Computed values

Formula & Space group & System & experiment & Method & Remark & Result \\
\hline
zinc-blende ZnS & F-43m & - & Poisson's ratio 0.32 (295 K, Voigt-Reuss-Hill average of measured elastic constants), longitudinal speed of sound 5.398 km/s (295 K, Voigt-Reuss-Hill average of measured elastic constants), transverse speed of sound 2.776 km/s (295 K, Voigt-Reuss-Hill average of measured elastic constants), Debye temperature 315 K (zincblende) & BLYP & - & ν_VRH 0.271; vL (polycrystal) 5.259 km s⁻¹; S-wave velocity of the polycrystalline material 2.946 km s⁻¹; Debye temperature from elastic constants 352.2 K \\
Ba2InNbO6 & P4/mmm & - & - & HSEsol & - & calculated band gap 1.18 eV \\
CdI2-type iron(II) bromide & - & under uniaxial strain of +2% in the [11-20] direction & unstrained FeBr2 (P-3m1): saturation moment per atom 1.416 μB (in a saturating field, 4.2 K, magnetization above the metamagnetic transition at 3.15 T) & DFT-LDA & - & magnetic moment 1.33 μB/atom \\
Ge3Si2Sn & Imm2 & under uniaxial strain of -1% in the [001] direction & - & DFT (PBEsol) & - & strain energy per atom 0.682 meV/atom; axial stress under uniaxial loading (tensile positive) -0.884 GPa \\
Co3GePtSi3 & Pm & biaxially strained by +2.4% in the (001) plane & - & vdW-DF-cx & doubtful: it includes the strain energy of another functional's geometry & strain energy per atom 15.89 meV/atom \\
AlN2Sc & C2/m & under uniaxial strain of -2% in the [001] direction & - & DFT (PBE) & - & cell volume per atom 10.0 Å³ per atom \\
C3NbTaW & P3m1 & biaxially strained by -1.5% in the (0001) plane & - & optB86b-vdW & - & calculated band gap 0.00 eV \\
BaCaO8W2 & I-4 & - & - & r2SCAN meta-GGA & doubtful & direction-averaged hole mass mh (harmonic mean) 2.486 mₑ \\